When MgCd3S3Se [Fmmm] is calculated with PBEsol, the volume is 20 Å3/atom.
When Ti3GaN2 [P6_3/mmc] (under an applied pressure of 5 GPa) is calculated with PBEsol, the volume is 11 Å3/atom.
We ran sX-LDA on Be2Si2P3Bi [C2] and found that its volume is 18 Å3/atom.
When FeNi9Pd2 [P4/mmm] is calculated with PET-OMat-S (machine-learned potential), the volume is 12 Å3/atom.
As measured, YbPo (Fm-3m) has a volume of 35.00 Å³/atom (diffraction). When YbPo [Fm-3m] is calculated with optB88-vdW, the volume is 33 Å3/atom.
We ran r2SCAN+SOC on Pb4Si7C [P3m1] and found that its volume is 24 Å3/atom.
When Ca2Mg3Cu2 [C2/m] is calculated with r2SCAN, the volume is 23 Å3/atom.
When WV3S4Te4 [P-6m2] is calculated with r2SCAN+D3(BJ), the volume is 21 Å3/atom.
We ran PBEsol on Ir3Si [I4/mcm] ((110) biaxial strain, ε = -3%) and found that its volume is 13 Å3/atom.
As measured, NaSbS2 (P-1) has a volume of 23.95 Å³/atom (diffraction). When sodium antimony disulfide [C2/m] is calculated with PBEsol, the volume is 22 Å3/atom.
When Ag2SiTe3 [Imm2] (-0.75% uniaxial deformation along [100]) is calculated with SCAN+rVV10, the volume is 29 Å3/atom.
We ran rev-vdW-DF2 on Zr4NiPd3Bi4 [Fmm2] and found that its volume is 24 Å3/atom.
When Mg6STe5 [P3m1] is calculated with PBEsol, the volume is 31 Å3/atom.
When TiHf2TaSi4 [Pmmm] (+0.75% uniaxial deformation along [100]) is calculated with PBEsol, the volume is 16 Å3/atom.
When CrNi6As [P4/mmm] is calculated with r2SCAN, the volume is 11 Å3/atom.
We ran MACE-MPA-0 (machine-learned potential) on Ba2La2O5 [P4/mmm] and found that its volume is 21 Å3/atom.
When Cs2TlRhCl6 [Fm-3m] is calculated with revM06, the volume is 31 Å3/atom.
We ran r2SCAN on YO3 [Cmcm] and found that its volume is 11 Å3/atom.
When NbWCN [P3m1] (under an applied pressure of 6 GPa) is calculated with PBEsol, the volume is 10 Å3/atom.
When ScTa2Ga4 [I4/mmm] ((001) biaxial strain, ε = +1.5%) is calculated with LDA+SOC, the volume is 17 Å3/atom.
We ran r2SCAN on Hf2W7 [P-3m1] and found that its volume is 17 Å3/atom.
When Pb2SiGe2 [Cm] (+2% uniaxial strain along [100]) is calculated with PET-MAD-S 1.6 (machine-learned potential), the volume is 29 Å3/atom.
We ran PBEsol on Pd2Zn3 [P-3m1] and found that its volume is 16 Å3/atom.
We ran WC on Ni2AuAgIn4 [P2/m] and found that its volume is 19 Å3/atom.